Calculated properties

Crystal & Space group & Case & Theory & Remark & Result & lab value \\
\hline
MgBe₂P₂ & No. 164 & - & HSEsol & - & calculated smallest direct gap 3.489 eV & - \\
ordered Hg₀.₂Zn₀.₈Se₀.₂Te₀.₈ & No. 160 & (11-20) surface, 6.4 Å thin film & HISS & - & calculated smallest direct gap 2.577 eV & - \\
Pb₂CdS₃ & No. 71 & (001) surface, 18.2 Å thin film & DFT-HSE06 & - & calculated smallest direct gap 1.518 eV & - \\
ordered ZnS₀.₄Te₀.₆ & No. 119 & (100) surface, 4.1 Å thin film & DFT-r2SCAN & - & calculated smallest direct gap 2.070 eV & - \\
TaN & I41md & (110) surface, 13.3 Å film & HISS+SOC & - & calculated smallest direct gap 0.947 eV & - \\
ordered In₀.₂₅Al₀.₇₅As₀.₇₅Sb₀.₂₅ & No. 156 & (11-20) surface, 10.4 Å thin film & DFT-HSE06 & - & calculated smallest direct gap 1.832 eV & - \\
Al₃PAs₂ & No. 36 & - & TASK & - & calculated smallest direct gap 3.164 eV & - \\
K₂OsO₂Cl₄ & No. 139 & (101) surface, 5.4 Å thin film & DFT-HSE06 & - & calculated smallest direct gap 3.375 eV & - \\
double perovskite Sr₂ScSbO₆ & No. 14 & (010) surface, 5.7 Å thin film & WC & - & calculated smallest direct gap 2.764 eV & - \\
BaZnCl4 & Pbcn & (001) surface, 3.4 Å film & HSE12 & - & calculated smallest direct gap 6.268 eV & - \\
GaNbO4 & P2/c & - & HISS+SOC & - & calculated smallest direct gap 5.754 eV & - \\
hexagonal diamond elemental silicon & No. 194 & (10-11) surface, slab thickness 10.3 Å, H-passivated & HSE12s & - & calculated smallest direct gap 1.811 eV & bulk Si (Fd-3m): smallest direct gap 3.43 eV (0 K, at zone centre) \\
YAuO2 & P63/mmc & (10-10) surface, 6.1 Å film & HSE06@PBE & - & calculated smallest direct gap 3.768 eV & - \\
AgZnVO4 & - & (100) film, about 8 Å thick, with Se for the outermost O & DFT-HSE06 & - & calculated smallest direct gap 2.439 eV & - \\
SrLa₂S₂F₄ & No. 139 & (100) surface, 6.0 Å thin film & HISS & - & calculated smallest direct gap 2.680 eV & - \\
Rb2NaAs & P63/mmc & (11-20) surface, 10.8 Å film & r²SCAN+D4 & - & calculated smallest direct gap 0.410 eV & - \\
Rb₂SrSnTe₄ & No. 121 & (100) surface, 13.0 Å thin film & HSE12s & - & calculated smallest direct gap 2.094 eV & - \\
Pb4CdS5 & I4/m & (100) surface, 9.2 Å film & DFT-HSE06 & - & calculated smallest direct gap 2.189 eV & - \\
Cs₂SnCl₂At₂ & No. 139 & (100) surface, 13.9 Å thin film & DFT-HSE06 & - & calculated smallest direct gap 2.441 eV & - \\
zirconium(IV) oxide (ZrO₂) & No. 12 & (010) surface, 11.8 Å thin film & DFT-r2SCAN & - & calculated smallest direct gap 4.307 eV & bulk ZrO2 (monoclinic, P21/c): smallest direct gap 5.3 eV (electron energy loss spectroscopy) \\
Zn₆S₅Se & No. 5 & (100) surface, 17.2 Å thin film & DFT-PBEsol & - & calculated smallest direct gap 2.090 eV & - \\
Cs₂NH₅ & No. 8 & - & sX-LDA & - & calculated smallest direct gap 3.292 eV; hole mass (harmonic mean over directions) 1.264 m_e & - \\
AuInTe₂ & No. 49 & two-dimensional (2D) nanosheet, thickness 1 layer & HISS & - & calculated smallest direct gap 3.175 eV & - \\
Ca₂AuBi & No. 225 & (110) surface, 10.6 Å thin film & DFT (LDA) & doubtful: the gap is so narrow that the bands may be crossed or inverted & calculated smallest direct gap 0.291 eV & - \\
ordered GaAs₀.₆Sb₀.₄ & No. 119 & (100) surface, 8.3 Å thin film & HISS & - & calculated smallest direct gap 1.436 eV & GaAs0.6Sb0.4 (alloy, F-43m): band gap 0.95 eV (298 K, E0 transition; flash-evaporated films and bulk samples, optical measurement) \\
Cs₂ThCl₆ & No. 225 & - & HSEsol & - & calculated smallest direct gap 6.507 eV & - \\
NaTaBr₆ & No. 12 & two-dimensional (2D) nanosheet, thickness 1 layer & HISS+SOC & - & calculated smallest direct gap 3.341 eV; hole mass (harmonic mean over directions) 2.484 m_e & - \\
ordered Mg₀.₂₅Hg₀.₇₅Te & No. 160 & (11-20) surface, 11.5 Å thin film & DFT-HSE06 & - & calculated smallest direct gap 1.363 eV & - \\
LiSrP & No. 187 & - & DFT-HSE06 & - & calculated smallest direct gap 1.770 eV & - \\
PdS & P42/mmc & (101) surface, 9.1 Å film & DFT (LDA) & - & calculated smallest direct gap 0.301 eV & bulk PdS (P42/m): band gap 1.6 eV \\
CaZnSn & No. 216 & (110) surface, 7.0 Å thin film & optB88-vdW & doubtful: the gap is so narrow that the bands may be crossed or inverted & calculated smallest direct gap 0.095 eV & - \\
ordered Mg₀.₄Cd₀.₆S₀.₈Se₀.₂ & No. 160 & (11-20) surface, 8.2 Å thin film & HSE12s & - & calculated smallest direct gap 3.034 eV & - \\